Computed values

* LiUCl5 (space group C2/c): hybrid DFT (HSE06) theoretical band gap 3.21 eV
* Rb3GaF6 (space group P-1): hybrid DFT (HSE06) theoretical band gap 8.17 eV
* KTlIn2I8 (space group I-4m2): r²SCAN+rVV10 theoretical band gap 2.70 eV
* ordered Na1.5Li1.5FeF6 (space group Ia-3d): hybrid DFT (HSE06) theoretical band gap 5.41 eV
* K2LiRhBr6 (space group P-3m1): hybrid DFT (HSE06) theoretical band gap 2.84 eV
* Zr2Ni4GaSb (space group P-3m1): DFT (r2SCAN) theoretical band gap 0.00 eV
* Na6Mn2V4O15 (space group P2/c): r²SCAN+U theoretical band gap 2.08 eV
* Cs2NpBr4Cl2 (space group C2/m): hybrid DFT (HSE06) theoretical band gap 3.25 eV
* C16H17NO4S2 (space group P-1): hybrid DFT (HSE06) theoretical band gap 3.07 eV
* SrP (space group P-62m): hybrid DFT (HSE06) theoretical band gap 1.14 eV
* Fe5NiPt4 (space group Pmmm): hybrid DFT (HSE06) theoretical band gap 0.00 eV
* Cs3BaCa2I9 (space group P-3m1): r²SCAN+rVV10 theoretical band gap 4.13 eV
* InPS4 (space group P-42c): r²SCAN+rVV10 theoretical band gap 2.47 eV [measured: InPS4 (I-4): band gap = 3.44 eV]
* C16H19BrN2O2 (space group P2_1): hybrid DFT (HSE06) theoretical band gap 4.19 eV
* Sr2BiInTe5 (space group Cmc2_1): r²SCAN+rVV10 theoretical band gap 1.12 eV
* Ti2V4Ga3C3 (space group C2/c): DFT (r2SCAN) theoretical band gap 0.00 eV